triclinic ZnMo₂O₆ (P1, no. 1)
functional: r2SCAN meta-GGA
formation energy from the elements: -1.93 eV per atom

SrMo2O4 (P1)
functional: r2SCAN meta-GGA
formation energy from the elements: -2.30 eV per atom

orthorhombic Ti₃Ta₃Mn₆Ge₅Si (Amm2, no. 38)
functional: r2SCAN meta-GGA
net magnetization: 0.91 μ_B/atom

rhombohedral nickel(II) titanate (R3c, no. 161), (11-23)-oriented surface
functional: r2SCAN+U
specific surface energy: 1.66 J/m^2

Na7AgPd4Te8 (Cm)
functional: r2SCAN+rVV10
mean atomic volume: 26.1 Å³/atom

monoclinic Ag₂ScRuO₅ (Cm, no. 8)
functional: r2SCAN meta-GGA
formation energy from the elements: -1.54 eV per atom

Ba2As (R-3m)
functional: r2SCAN meta-GGA
mean atomic volume: 51.9 Å³/atom
experimental value: Ba2As (I4/mmm): volume 38.07 Å³/atom (diffraction)

orthorhombic MnAuSi₂ (Pmma, no. 51)
functional: r2SCAN meta-GGA
net magnetization: 0.00 μ_B/atom

monoclinic Cu₄Ti₃O₈ (P2/c, no. 13)
functional: r2SCAN meta-GGA
calculated smallest valence-to-conduction band separation at the same k-point: 1.26 eV

tetragonal beryllium silicon nitride (P-4m2, no. 115)
functional: HSE06 hybrid DFT
calculated E_g: 4.71 eV

tetragonal CoNi₄Rh₆Be₄Al (P4/mmm, no. 123)
functional: r2SCAN meta-GGA
formation energy from the elements: -0.43 eV per atom

tetragonal Cr₂Nb₃O₁₀ (P4₂/mnm, no. 136)
functional: r2SCAN+U
mean atomic volume: 11.1 Å³/atom

tetragonal TiReO₄ (I4₁md, no. 109)
functional: r2SCAN meta-GGA
remark: not an altermagnet
current spin polarization along the optimal direction: 0.00 %
max. AM spin splitting: 0.00 eV
avg. altermagnetic splitting ΔE_avg: 0.000 eV

monoclinic NiSn₂Te₃ (P2₁/m, no. 11)
functional: r2SCAN+rVV10
net magnetization: 0.00 μ_B/atom

orthorhombic silver orthovanadate (Pmn2₁, no. 31), (010)-oriented surface
functional: r2SCAN meta-GGA
ionization potential: 5.73 eV

triclinic CoSn₂Si₂ (P1, no. 1)
functional: r2SCAN meta-GGA
formation energy from the elements: -0.17 eV per atom

orthorhombic Sc₂BC₂F (Pnma, no. 62), (011)-oriented surface
functional: r2SCAN meta-GGA
specific surface energy: 1.58 J/m^2

alpha-La₂W₂O₉
functional: r2SCAN+rVV10
mean atomic volume: 13.3 Å³/atom
experimental value: volume 13.37 Å³/atom (293 K, diffraction)

MnRhBi3 (Cmmm)
functional: r2SCAN+rVV10
formation energy from the elements: -0.17 eV per atom

monoclinic Ba₃SrMg₄F₁₆ (Cm, no. 8)
functional: r2SCAN meta-GGA
K_0: 65 GPa

W4Zn3 (C2/m)
functional: r2SCAN meta-GGA
density ρ: 14.37 g cm⁻³
energy above the lowest-energy combination of other phases: 33 meV per atom
cohesive energy: 5.15 eV per atom
total DOS at the Fermi energy: 0.32 per eV per atom

LaYC2 (Pmn21)
functional: DFT (PBEsol)
calculated E_g: 0.00 eV

monoclinic ZrSnSiO₆ (Cm, no. 8)
functional: r2SCAN+rVV10
formation energy from the elements: -2.83 eV per atom

monoclinic Sr₂SnTcO₆ (P2₁/c, no. 14)
functional: HSE06 hybrid DFT
mean atomic volume: 12.7 Å³/atom